Calculated properties

According to MACE-MPA-0 (machine-learned potential), CrIr2Zn (P4/mmm) has a mean atomic volume of 13.7 Å^3/atom.

According to PET-OMat-S+D3(BJ) (machine-learned potential), K₂PbBr₆ (I4/m) has a mean atomic volume of 33.2 Å^3/atom.

According to BLYP, CaCuO₂ (P4/mmm) (+3.6% shear strain between [001] and [100]) has a D(E) averaged from about 0.2 eV below to about 0.2 eV above EF of 0.191 states/eV per atom, a mean magnitude of the group velocity on the Fermi surface of 6.379 10⁵ m/s, a strain energy of 1.678 meV atom⁻¹ and a shear component of the stress tensor of 1.181 GPa.

At the HSE06 level, HgZn6Se7 (R3m) shows a me* of 0.12 m₀.

According to r²SCAN, In₂W₃O₁₂ (Pbcn) (+3% biaxial strain in the (001) plane) has a strain energy of 6.612 meV atom⁻¹ and an average in-plane normal stress (+ tensile, − compressive) of 1.797 GPa.

According to BEEF-vdW, Hg2InBi5 (Cm) has a D(E) averaged from about 0.2 eV below to about 0.2 eV above EF of 0.472 states/eV per atom.

At the r²SCAN level, SrZrO₃ (R3̄) shows a compression modulus of 125 GPa. As measured, SrZrO3 (Pnma) has a bulk modulus of 157 GPa (powder, quoted from McKnight et al. and Knight and Bull).

According to PET-OMat-S (machine-learned potential), Hf₂FeSi₂ (C2/m) has a lowest zone-centre optic mode frequency (negative when imaginary) of 92.85 cm-1.

At the PBEsol level, Mg2Sc6O (Fm-3m) (-1.2% biaxial strain in the (001) plane) shows a D(E) averaged from about 0.2 eV below to about 0.2 eV above EF of 1.081 states/eV per atom, a strain energy of 2.291 meV atom⁻¹ and an average in-plane normal stress (+ tensile, − compressive) of -1.386 GPa.

According to r²SCAN, Ti₄O₅ (I4/m) (+2% biaxial strain in the (001) plane) has a D(E) averaged from about 0.2 eV below to about 0.2 eV above EF of 0.502 states/eV per atom and an average in-plane normal stress (+ tensile, − compressive) of 8.455 GPa.

At the HSE06 level, CaCoS₂O₈ (C2/m) (spins 120° spiral) shows a net spin moment of 0.00 μB per atom.

According to PBEsol, Li2MgBeN2 (R3m) has a theoretical bandgap energy of 2.36 eV.